First-principles data

1. InLaOSe2 (space group P4/nmm, tetragonal): r²SCAN lattice constant a 4.132 Å, lattice constant c 13.49 Å, density 6.165 g/cm³, mean distance to the nearest neighbour 2.490 Å
2. ZnIrFeTi (space group F-43m, cubic), spins up-up-down-down: LDA density of states within about 0.4 eV of the Fermi level 1.142 states/eV per atom, largest spin moment on one atom 0.000 μB, energy relative to the parallel start 27.02 meV per Fe atom
3. Pb (space group Im-3m): LDA volume 28.9 Å³/atom [measured: Pb (Fm-3m): volume = 30.32 Å³/atom (diffraction)]
4. W7Nb (space group P4/mmm, tetragonal), at 12 GPa: HSE calculated band gap 0.00 eV
5. In4GaP4Bi (space group R3m): GGA-PBEsol volume 26.5 Å³/atom
6. ordered AuAl0.5Ga0.5O2 (space group R-3m, rhombohedral), on the lattice of Ag2AlGaO4: GAM bulk modulus 140 GPa
7. CH4N2Se (space group P4/nmm, tetragonal), at 2 GPa: rev-vdW-DF2 electron effective mass 0.80 m_e
8. ZnSiO3 (space group Amm2, orthorhombic): SOGGA electron effective mass 0.41 m_e
9. Ni2CrCd5O8 (space group P4/mmm, tetragonal), on the lattice of Mg5CrNi2O8: r²SCAN mean distance to the nearest neighbour 2.025 Å, mean distance from the Cd site to its 6 nearest neighbours 2.119 Å
10. HgCd2SeTe2 (space group Imm2, orthorhombic): r²SCAN density of states within about 0.2 eV of the Fermi level 0.413 states/eV per atom
11. CH4N2O (space group P21212): rVV10 lowest optical phonon at the zone centre (negative if imaginary) 96.80 cm⁻¹
12. In5Y3 (space group Cmmm, orthorhombic): MACE-MPA-0 (machine-learned potential) shear modulus (Hill average) 23.84 GPa, Young's modulus (Hill average) 61.87 GPa, Poisson's ratio (Hill average) 0.298, longitudinal speed of sound in a polycrystal 3.528 km/s, transverse speed of sound in a polycrystal 1.894 km/s, elastic Debye temperature 211.8 K
13. Ag2Sb2SeS5 (space group Cm), at 6 GPa: LAK calculated band gap 0.00 eV
14. Ga2Sr (space group P6/mmm, hexagonal): LDA volume 24.3 Å³/atom
15. ordered ReSSe0.5Te0.5 (space group Pm, monoclinic): r2SCAN+SOC density of states within about 0.2 eV of the Fermi level 0.303 states/eV per atom
16. PtCoSi4 (space group R-3m): GGA-PBEsol formation energy -0.54 eV/atom
17. ZnLi4Hf (space group F-43m, cubic): PET-OMat-S (machine-learned potential) formation energy 0.22 eV/atom
18. Fe2Ca3O5I2 (space group I4/mmm, tetragonal): GGA-PBEsol calculated band gap 0.00 eV
19. Fe2Ni9Pb (space group P4/mmm): r²SCAN density of states within about 0.4 eV of the Fermi level 0.570 states/eV per atom, spin polarisation near the Fermi level -48.88 %, shear modulus (Hill average) 86.43 GPa, Young's modulus (Hill average) 224.8 GPa, elastic constant C11 274.1 GPa, elastic constant C12 149.7 GPa
20. RhZnSi2 (space group P4/nmm, tetragonal), +1.5% uniaxial strain along [010]: HSE volume 14.5 Å³/atom
21. IrNiRu4Ta2 (space group P4/mmm, tetragonal): GGA-PBEsol volume 14.0 Å³/atom
22. ZnFeTa4 (space group P4/mmm, tetragonal): HSE formation energy 0.22 eV/atom
23. TaNi7 (space group I4/mmm): PET-OMat-S (machine-learned potential) lowest optical phonon at the zone centre (negative if imaginary) 129.6 cm⁻¹
24. Bi2PbS4 (space group Cmcm, orthorhombic): PET-MAD-S 1.6 (machine-learned potential) bulk modulus 46 GPa [measured: Bi2PbS4 (galenobismutite, Pnma): bulk modulus = 43.9 GPa (single crystal, single-crystal X-ray diffraction)]